{"formula": "Y3GeN", "sg": "Cmcm", "xc": "r²SCAN", "formation energy [eV/atom]": -1.20}
{"formula": "Bi₁₇Sc₆InO₃₆", "sg": "No. 1", "xc": "r²SCANh", "volume [Å³/atom]": 15.9}
{"formula": "Chevrel-phase Mo₃Te₄", "xc": "PBEsol", "shear modulus [GPa]": 16, "Young's modulus [GPa]": 44}
{"formula": "Cu₂ZrSe₃", "sg": "No. 12", "xc": "DD-r²SCANH with spin-orbit coupling", "theoretical band gap [eV]": 1.01}
{"formula": "orthorhombic CaVO3", "sg": "Pnma", "case": "(100) surface", "xc": "r²SCAN", "work function [eV]": 4.21}
{"formula": "PbLa₃I₃ (100) surface", "sg": "No. 214", "xc": "r²SCAN", "remark": "on (100), next to La", "barrier to splitting adsorbed H2 in r2SCAN [eV]": 0.66, "barrier to splitting gaseous H2 in r2SCAN [eV]": 0.435, "energy of H2's fragments side by side in r2SCAN [eV]": -0.20, "transition-state energy for splitting H2 in r2SCAN [eV]": 0.44}
{"formula": "CuGeO₃", "sg": "No. 14", "xc": "r²SCAN, with faces that a learned potential relaxed and DFT didn't", "formation energy of a 5 nm particle, from slabs that a learned potential relaxed and DFT didn't [eV per atom]": -1.239}
{"formula": "Ba₃Mo₂O₇", "sg": "No. 139", "xc": "r²SCAN", "density [g/cm³]": 6.68, "energy above competing phases [meV/atom]": -5, "cohesive energy [eV/atom]": 5.79}
{"formula": "monoclinic Li₂TiO₃", "xc": "r²SCAN+rVV10", "net magnetic moment [μB/atom]": 0.00}
{"formula": "Sr₄Bi₃", "sg": "No. 220", "xc": "r²SCAN", "bulk modulus [GPa]": 31}
{"formula": "Be₂Ge₂AsP₃", "sg": "No. 5", "xc": "r²SCANh", "formation energy [eV/atom]": -0.32}
{"formula": "CdZn₃Te₄", "sg": "No. 215", "xc": "r²SCAN+rVV10", "remark": "no self-trapped carrier was found", "hole self-trapping energy [eV]": 0.00}
{"formula": "InAlP2", "sg": "P-4m2", "case": "interstitial N", "xc": "the study of a defect (r²SCAN, against HSE06's band edges)", "defect's formation energy in mid-gap, under the growth that favours it [eV]": 3.35, "interstitial's formation energy in mid-gap, from its element [eV]": 1.58}
{"formula": "MgCuIn (211) surface", "sg": "No. 216", "xc": "r²SCAN+rVV10", "surface energy [J/m2]": 1.07}
{"formula": "chalcopyrite CuInS₂", "xc": "r²SCAN", "volume [Å³/atom]": 21.2, "measured": "volume 21.20 Å³/atom (diffraction)"}
{"formula": "Ce₃Ag₄Sn₄ (114) surface", "sg": "No. 71", "xc": "r²SCAN", "surface energy [J/m2]": 0.95}